Computed values

We ran LDA on the (001) surface of trirutile-type magnesium tantalate (18.4 Å film) and found that its calculated smallest direct gap is 2.593 eV. Experiment gives MgTa2O6 (P42/mnm) an optical gap of 4.28 eV (at an unstated temperature, from the absorption edge in transmission, on a single crystal).

When Mg5Cd (space group C2/m) is calculated with PET-OMAD-S (machine-learned potential), the bulk modulus is 39 GPa.

We ran PBEsol on GaB3Sb2P2 (space group Cmm2, No. 35) and found that its formation energy is 0.2 eV/atom.

We ran MACE-MPA-0 (machine-learned potential) on AlSc2 (space group P63/mmc, No. 194) and found that its formation energy is -0.4 eV/atom.